Computed values

## CdAu2SiS4 (Pmn2_1, orthorhombic)
r2SCAN meta-GGA results
atomic volume: 22.7 Å^3/atom

## In2NSb (R3m, rhombohedral)
r2SCAN meta-GGA results
atomic volume: 24.1 Å^3/atom

## Lu2S (P4/nmm)
SG4 results
atomic volume: 22.6 Å^3/atom

## zircon-type hafnium orthosilicate
mBEEF results
atomic volume: 10.6 Å^3/atom
observed: volume 10.73 Å³/atom (diffraction)

## AlZn2Pt (P4/mmm, tetragonal)
HSE06 hybrid DFT results
atomic volume: 14.4 Å^3/atom

## ordered In0.5Al0.5P0.5Sb0.5 (Pmm2, orthorhombic)
r2SCAN+D4 results
atomic volume: 26.9 Å^3/atom

## PtIr5 (Cmmm, orthorhombic)
PET-MAD-S 1.6 (machine-learned potential) results
atomic volume: 14.4 Å^3/atom

## Ga2ZnSc (R-3m, rhombohedral)
PET-MAD-S 1.6 (machine-learned potential) results
atomic volume: 17.7 Å^3/atom

## Ga2CuAuO4 (P-6m2, hexagonal), under an applied pressure of 16 GPa
r2SCAN meta-GGA results
atomic volume: 10.6 Å^3/atom

## magnesite (MgCO3) (R-3c)
GGA-PBEsol results
atomic volume: 9.3 Å^3/atom
observed: volume 9.30 Å³/atom (diffraction)

## CaY3Pt4Cd2 (C2)
GGA-PBEsol results
atomic volume: 21.3 Å^3/atom

## PtRh2Ga (Cmmm)
r2SCAN+SOC results
atomic volume: 14.2 Å^3/atom